First-principles data

VCa<sub>2</sub>O<sub>4</sub>Cl in Pbcm was studied in r2SCAN, where its volume equals 15.5 Å^3/atom. As measured, VCa2O4Cl (Pbcm) has a volume of 15.56 Å³/atom (diffraction). Ba<sub>3</sub>Zr<sub>3</sub>O<sub>12</sub>B<sub>2</sub> in P-62m was studied in r2SCAN, where its volume equals 14.5 Å^3/atom. InS in C2/m was studied in PBE, where its volume equals 30.4 Å^3/atom. Measurements on InS (Pnnm) find a volume of 23.29 Å³/atom (diffraction). RuFeO<sub>3</sub>F<sub>2</sub> in P-1 was studied in r2SCAN, where its volume equals 11.0 Å^3/atom. Within LDA, AgLiF<sub>6</sub> in R-3 is found to have a volume of 10.8 Å^3/atom. CsSbTeO6 in P312 was studied in r2SCAN, where its volume equals 18.2 Å^3/atom. Mn<sub>2</sub>GeRuO<sub>6</sub> in R3 was studied in r2SCAN+U, where its volume equals 10.4 Å^3/atom. Within r2SCAN, RhAu<sub>2</sub>CuO<sub>4</sub> in P2/m is found to have a volume of 12.3 Å^3/atom. AlSbO<sub>4</sub> in Pnc2 was studied in r2SCAN, where its volume equals 10.1 Å^3/atom. Co<sub>2</sub>NiS<sub>4</sub> in Fd-3m was studied in PBE, where its volume equals 14.6 Å^3/atom. V<sub>2</sub>CuO<sub>6</sub> in P-1 was studied in PBE, where its volume equals 13.6 Å^3/atom. Within r2SCAN+U, Fe<sub>2</sub>AcTbO<sub>6</sub> in Pmc2<sub>1</sub> is found to have a volume of 12.1 Å^3/atom.